Relaxed structures from a DFT study of Y on Sn's site in SnO2 (P42/mnm)

They can include metastable forms and reference structures, such as a clean host or a free molecule. Learned potentials proposed many of the starting structures, and made any amorphous part.

A periodic cell (O48Sn23Y, charge +1, net moment 2 μB), relaxed in HSE06:
72
Lattice="9.5187 0 0 0 9.5187 0 0 0 9.6027" pbc="T T T"
O 3.325 3.343 0
Sn 4.723 4.798 0
O 6.177 6.196 0
O 3.841 0.943 1.6
Sn 2.396 2.419 1.593
Sn 7.052 2.468 1.602
O 0.918 3.859 1.597
O 5.649 3.872 1.595
O 3.841 5.679 1.616
O 8.577 5.679 1.6
Sn 2.417 7.103 1.635
Sn 7.102 7.125 1.593
O 5.662 8.602 1.597
O 8.563 0.957 1.691
O 0.998 8.523 1.802
Sn 4.752 0.004 3.202
O 1.422 1.478 3.18
O 6.224 1.462 3.188
O 3.3 3.305 3.208
O 8.059 3.296 3.188
Sn 4.765 4.755 3.215
Sn 9.516 4.768 3.202
O 1.5 6.16 3.223
O 6.215 6.221 3.208
O 3.361 8.02 3.222
O 8.043 8.098 3.181
Sn 0.063 9.458 3.275
O 3.814 0.925 4.8
O 8.623 0.897 4.799
Sn 2.36 2.388 4.8
Sn 7.16 2.361 4.801
O 0.885 3.815 4.8
O 5.701 3.82 4.801
O 3.865 5.655 4.799
O 8.595 5.706 4.8
Sn 2.429 7.092 4.799
Sn 7.132 7.161 4.8
O 0.98 8.54 4.797
O 5.705 8.636 4.8
Sn 0.065 9.455 6.323
Sn 4.753 0.004 6.399
O 1.423 1.478 6.421
O 6.225 1.461 6.413
O 3.3 3.306 6.391
O 8.06 3.295 6.413
Sn 4.764 4.757 6.385
Sn 9.516 4.768 6.399
O 1.5 6.159 6.377
O 6.215 6.221 6.391
O 3.361 8.02 6.377
O 8.043 8.097 6.421
O 0.997 8.522 7.801
O 8.564 0.957 7.905
O 3.842 0.944 8
Sn 2.398 2.421 8.007
Sn 7.053 2.467 7.998
O 0.919 3.859 8.004
O 5.647 3.874 8.005
O 3.842 5.678 7.986
O 8.576 5.678 8
Sn 2.418 7.102 7.965
Sn 7.1 7.123 8.007
O 5.661 8.601 8.004
Sn 4.743 0 9.601
O 6.247 1.45 9.601
O 1.478 1.553 9.6
O 8.071 3.272 9.601
Sn 0.002 4.778 9.602
O 1.422 6.283 9.601
O 7.968 8.043 9.6
O 3.237 8.098 9.601
Y 0.225 9.296 9.601

A periodic cell (O48Sn23Y, charge +1, net moment 2 μB), relaxed in DD-RSH-CAM with forces of up to 0.12 eV/Å left:
72
Lattice="9.5187 0 0 0 9.5187 0 0 0 9.6027" pbc="T T T"
O 3.323 3.346 0.001
Sn 4.716 4.804 -0.001
O 6.175 6.198 0
O 3.847 0.939 1.601
Sn 2.4 2.417 1.594
Sn 7.039 2.482 1.604
O 0.913 3.855 1.596
O 5.64 3.881 1.597
O 3.84 5.68 1.617
O 8.581 5.674 1.601
Sn 2.418 7.102 1.637
Sn 7.104 7.121 1.594
O 5.666 8.607 1.596
O 8.56 0.96 1.699
O 0.998 8.523 1.805
Sn 4.755 0.003 3.203
O 1.429 1.473 3.183
O 6.223 1.469 3.189
O 3.296 3.304 3.208
O 8.051 3.297 3.189
Sn 4.762 4.759 3.217
Sn 9.517 4.765 3.203
O 1.501 6.162 3.222
O 6.216 6.225 3.208
O 3.358 8.019 3.222
O 8.048 8.091 3.183
Sn 0.07 9.451 3.282
O 3.82 0.921 4.8
O 8.629 0.892 4.798
Sn 2.362 2.385 4.8
Sn 7.157 2.364 4.801
O 0.886 3.817 4.801
O 5.694 3.826 4.801
O 3.866 5.654 4.799
O 8.599 5.7 4.8
Sn 2.431 7.089 4.799
Sn 7.136 7.158 4.8
O 0.983 8.537 4.797
O 5.704 8.634 4.801
Sn 0.071 9.449 6.316
Sn 4.756 0.003 6.398
O 1.43 1.473 6.419
O 6.224 1.469 6.413
O 3.296 3.304 6.391
O 8.052 3.297 6.413
Sn 4.76 4.76 6.384
Sn 9.517 4.765 6.398
O 1.501 6.163 6.377
O 6.216 6.225 6.391
O 3.357 8.02 6.377
O 8.047 8.091 6.419
O 0.997 8.523 7.797
O 8.56 0.96 7.898
O 3.847 0.94 7.998
Sn 2.402 2.42 8.007
Sn 7.038 2.482 7.997
O 0.914 3.855 8.005
O 5.638 3.883 8.004
O 3.841 5.68 7.984
O 8.581 5.673 7.998
Sn 2.418 7.102 7.963
Sn 7.101 7.119 8.007
O 5.666 8.607 8.005
Sn 4.744 0.001 9.601
O 1.494 1.55 9.6
O 6.24 1.465 9.601
O 8.055 3.28 9.601
Sn 0.001 4.776 9.601
O 1.427 6.282 9.601
O 7.971 8.027 9.6
O 3.238 8.094 9.601
Y 0.232 9.289 9.602
